Compound & Space group & System & Method & V/N [A^3/atom] & lab value \\
\hline
hexagonal LiO & P63/mmc & +1.5% biaxial strain in the (0001) plane & PET-OMat-S (machine-learned potential) & 8.5 & unstrained LiO (P63/mmc): volume = 8.47 Å³/atom (diffraction) \\
S2 Se1 Zn3 & #156 & +1.5% biaxial strain in the (0001) plane & PET-OMAD-S (machine-learned potential) & 20.7 & - \\
Ca1 Ga2 P2 & #194 & - & PET-OMAD-S (machine-learned potential) & 20.5 & - \\
Ge1 N4 O2 Si2 Ti1 & #1 & +1% uniaxial strain along [010] & PET-OMAD-S (machine-learned potential) & 13.5 & - \\
Al1 Ga1 Se4 Zn1 & #82 & - & DFT-r2SCAN & 24.2 & - \\
Cd2 Hg2 Se1 Te3 & #8 & - & DFT-PBE & 35.0 & - \\
Sn2GeSiO8 & Cmm2 & +1% biaxial strain in the (001) plane & DFT-PBE & 10.8 & - \\
Se1 Te2 Zn3 & #156 & - & PET-MAD-S 1.6 (machine-learned potential) & 26.6 & - \\
β-GaS & - & - & PBE+D3(BJ) & 21.8 & volume = 21.57 Å³/atom (diffraction) \\
Ge1 O8 Ti3 & #10 & - & DFT-PBE & 10.4 & - \\
Ga1 Mn3 N1 & #221 & - & PET-OMat-S (machine-learned potential) & 10.8 & volume = 11.85 Å³/atom (diffraction) \\
Al1 Bi2 O6 Sc1 & #146 & - & DFT-PBEsol & 12.2 & - \\
Al1 In3 Ni2 & #65 & - & PET-OMat-S (machine-learned potential) & 18.9 & - \\
NiPt & R-3m & +1.2% uniaxial strain along [0001] & MEAM (force field) & 13.3 & - \\
As1 Ga3 Sb2 & #119 & +1.2% uniaxial strain along [001] & DFT-r2SCAN & 26.9 & - \\
Ag5InSn2 & Pmm2 & +1.6% biaxial strain in the (010) plane & DFT-PBE & 20.9 & - \\